{"formula": "cubic K2TeBr6", "sg": "Fm-3m", "case": "-2% uniaxial strain along [001]", "xc": "HSE06", "calculated band gap [eV]": 2.53, "experiment": "unstrained K2TeBr6 (P21/c): optical gap = 2.17 eV (optical)"}
{"formula": "Ni2Mo3W3", "sg": "#99", "xc": "WC", "density of states within about 0.2 eV of the Fermi level [states/eV per atom]": 0.822}
{"formula": "SbIn3S4Te2", "sg": "#8", "case": "uniaxially strained by -1.6% along [001]", "xc": "HSE06", "calculated band gap [eV]": 2.28}
{"formula": "RbAg2AuS2", "sg": "C2/m", "case": "C2/m order with 33% unlike pairs", "xc": "PBEsol", "hole mass (harmonic mean over directions) [m_e]": 0.486, "energy relative to the C2/m order with 67% unlike pairs [meV/atom]": 6.719}
{"formula": "SnVW2S8", "sg": "#44", "case": "(010) biaxial strain, ε = -2.25%", "xc": "LDA", "density of states within about 0.4 eV of the Fermi level [states/eV per atom]": 0.319, "spin polarisation near the Fermi level [%]": 11.70, "largest spin moment on one atom [μB]": 0.797}
{"formula": "Hf2CrPt", "sg": "P4/mmm", "xc": "LDA", "remark": "doubtful: it includes the strain energy of another functional's geometry", "energy of formation [eV/atom]": -0.49}
{"formula": "Zn4RhY", "sg": "#216", "xc": "r²SCAN+rVV10", "hole mass (harmonic mean over directions) [m_e]": 0.143}
{"formula": "GeSiO4", "sg": "#216", "xc": "TASK", "calculated band gap [eV]": 6.74}
{"formula": "gamma-MnS", "sg": "P63mc", "case": "at 1.5 GPa", "xc": "PBEsol+DMFT", "remark": "not the ground state", "largest lasting moment of a d shell in the paramagnet [μB]": 4.413, "largest instantaneous moment of a d shell [μB]": 4.466}
{"formula": "VMoW2Te8", "sg": "#156", "xc": "PBEsol+DMFT", "largest lasting moment of a d shell in the paramagnet [μB]": 0.788, "largest instantaneous moment of a d shell [μB]": 2.014, "mass enhancement of the quasiparticles": 1.714}
{"formula": "AlGa2Co6", "sg": "#12", "xc": "r2SCAN", "density [g/cm³]": 8.121, "mean distance to the nearest neighbour [Å]": 2.419, "lattice constant a [Å]": 4.522, "lattice constant b [Å]": 12.61, "lattice constant c [Å]": 4.170, "β of the conventional cell [°]": 116.5}
{"formula": "GeSiC", "sg": "Ima2", "xc": "PET-OMAD-S (machine-learned potential)", "volume [Å³/atom]": 13.5}